Computed values

1. V2FeCoPtNi3 in Imm2: DFT-PBEsol mean atomic volume 11.6 A^3/atom
2. Al2Co2Ni2CuAg in Cmmm: DFT-PBEsol total magnetic moment per atom 0.21 μB per atom
3. ordered Hf0.5Ti0.5N in I4_1/amd, neutral missing Ti atom, 32-atom simulation cell: PBEsol+DMFT largest screened d-shell local moment in the paramagnetic phase 0.147 μ_B, largest instantaneous d-shell moment m_inst 1.461 μ_B
4. VMo in Fd-3m, neutral Mo vacancy, 32-atom cell, V-rich: DFT (LDA) (remark: doubtful: it includes the strain energy of another functional's geometry) formation energy 4.14 eV
5. Ag7In6 in R-3m, (10-11) surface, film 4.8 angstroms in thickness: r2SCAN+D4 near-Fermi-level density of states (DOS, window half-width ≈ 0.2 eV) 0.457 states/eV per atom
6. Hf4SSe6Te in P3m1, I at the Se position (site 6 of 6), site fraction 1/24: SG4 near-Fermi-level density of states (DOS, window half-width ≈ 0.4 eV) 0.219 states/eV per atom
7. Au2Zn3 in P-3m1, (10-10) surface, film 11.1 angstroms in thickness: GAM (remark: doubtful: it includes the strain energy of another functional's geometry) surface energy γ 0.72 J m⁻²
8. ScHf5C6 in C2/m: PET-OMat-S (machine-learned potential) E_form -0.90 eV atom⁻¹
9. ordered Mg0.5Zn0.5O in Pmma, (100) surface, film 6.4 angstroms in thickness: hybrid DFT (HSE06) electron affinity 2.22 eV
10. Y6PdBi2 in P-62m, (10-10) surface, film 14.5 angstroms in thickness: r2SCAN+D3(BJ)-ATM surface energy γ 0.97 J m⁻²
11. ordered Rb2Al2.5In0.5 in Imm2: TM (remark: doubtful: it includes the strain energy of another functional's geometry) energy of mixing ΔE_mix (reference states: Rb2In3 and Rb2Al3, both in space group I4/mmm) 14.76 meV/atom
12. Sn2GeSi in P-3m1, neutral Ge vacancy, 32-atom cell, from the pure elements: DFT-PBEsol formation energy -0.15 eV
13. MnAu3Al2 in C2/m, Re substituting for Mn, 1 in 6: BLYP (remark: not the ground state) near-Fermi-level density of states (DOS, window half-width ≈ 0.4 eV) 0.377 states/eV per atom, electron spin polarization in an energy window around E_F -10.25 %, net spin magnetization integrated over the cell 19.72 μ_B, maximum spin magnetic moment on a single atom 3.896 μ_B
14. ordered Ga0.5In0.5As in Pmc2_1, (110) surface, film 7.2 angstroms in thickness: optB88-vdW (remark: doubtful: it includes the strain energy of another functional's geometry) surface energy γ 0.54 J m⁻²
15. CaSnP2O8 in C2/m: DFT-PBEsol calculated largest E_g near the Fermi energy 3.487 eV, calculated energy of the lowest unoccupied state relative to the highest occupied state 3.487 eV
16. RhPSe in P2_13, (110) surface, film 8.2 angstroms in thickness: DFT-PBEsol surface energy γ 1.94 J m⁻²
17. Mg3Y2Si3N8 in Pm, neutral Si vacancy (site 2 of 2), 32-atom cell: DFT (r2SCAN) net spin magnetization integrated over the cell 4 μ_B, maximum spin magnetic moment on a single atom 0.664 μ_B
18. Ta2Ni3PdAu2 in C222: SevenNet-0 (machine-learned potential) highest Gamma-point phonon wavenumber of the calculated cell 218.4 1/cm, energy of mixing ΔE_mix (reference states: TaPd2Au and TaNi2Au, both in space group I4/mmm) 32.79 meV/atom
19. MgSc6SnN8 in P-42m, S substituting for N (next to 1 Mg and 3 Sc), 1 in 16: r2SCAN+D3(BJ)-ATM calculated largest E_g near the Fermi energy 1.799 eV, calculated energy of the lowest unoccupied state relative to the highest occupied state 0.000 eV
20. BaMg2S3 in Immm, (010) surface, film 12.9 angstroms in thickness: HSEsol IP 5.40 eV
21. InGa6PN3Sb3 in Cm: DFT-PBEsol E_form -0.03 eV atom⁻¹
22. NiAs-type TiS, Fe at the Ti position, site fraction 1/18: DFT (r2SCAN) (remark: doubtful: the cells may be in different spin or electronic states, so their differences needn't come from the stated change) substitutional energy 2.16 eV
23. Ni4ZnO5 in C2/m, neutral Zn on the Ni site (site 1 of 2), 30-atom simulation cell: DFT (r2SCAN) (remark: not the ground state) calculated largest E_g near the Fermi energy 1.403 eV, calculated energy of the lowest unoccupied state relative to the highest occupied state 1.403 eV
24. Y5AuSe4 in I4/m: SevenNet-l3i5 (machine-learned potential) E_form -1.54 eV atom⁻¹
25. BaIrO4 in C2/c: optPBE-vdW E_form -1.63 eV atom⁻¹
26. CsLi2BiBr6 in R-3, Pd substituting for Li, 1 in 6: hybrid DFT (HSE06) (remark: doubtful) calculated largest E_g near the Fermi energy 2.479 eV
27. NiGe in P4/nmm, (001) surface, film 19.2 angstroms in thickness: DFT (r2SCAN) surface energy γ 1.39 J m⁻²
28. YAlSi in P-62m: DFT-PBEsol mean atomic volume 19.0 A^3/atom; vs experiment: YAlSi (Cmcm): volume = 19.57 Å³/atom (diffraction)
29. ScAuSi in P-6m2, (11-20) surface, film 8.4 angstroms in thickness: v2-sregTM near-Fermi-level density of states (DOS, window half-width ≈ 0.2 eV) 0.546 states/eV per atom
30. TaAlB in Cmcm, (100) surface, 4.9 Å film: DFT-PBEsol work function Φ 4.66 eV
31. IrNi4Zn5 in P4/mmm: DFT-PBEsol lattice parameter a 2.920 angstrom, cell parameter along the c axis 13.96 angstrom, mass density 10.51 g/cc, average nearest-neighbour interatomic distance 2.481 angstrom, shortest interatomic distance 2.463 angstrom
32. Sr4IrPd in C2/c, (001) surface, film 6.4 angstroms in thickness: hybrid DFT (HSE06) (remark: doubtful: it includes the strain energy of another functional's geometry) surface energy γ 0.33 J m⁻²